Calculated properties

We ran AM05 on a Va_C (q = 0) center (site 2 of 3) in trigonal C3 N3 V2 Zr4 (P3m1) (36-atom cell, μ_i = μ_i(pure element)) (remark: doubtful: it includes the strain energy of another functional's geometry) and found that its E_f is 1.28 eV.

We ran GGA-PBEsol on orthorhombic Ba2 Cu2 O1 S3 (Fmmm) and found that its DOS within ~0.4 eV of E_F is 0.332 states/eV per atom, its isotropic shear modulus μ (Hill approximation) is 26.59 GPa, its Young's modulus (Voigt–Reuss–Hill average) is 70.23 GPa, its ω_max(Γ) of the simulation cell is 436.2 cm⁻¹, its ν_H is 0.321 and its longitudinal wave velocity of the polycrystalline aggregate is 4.490 km/s.

We ran GGA-PBEsol on the (100) surface of Sc5CN4 (I4/m) (10.7 Å film) and found that its DOS within ~0.2 eV of E_F is 0.318 states/eV per atom.

When the (311) surface plane of cubic gold (Au) (Im-3m) (3.4 Å thick layer) is calculated with HISS, the calculated VBM–CBM gap is 0.00 eV. Measurements on bulk Au (Fm-3m) find a band gap of 0 eV (a metal, no gap).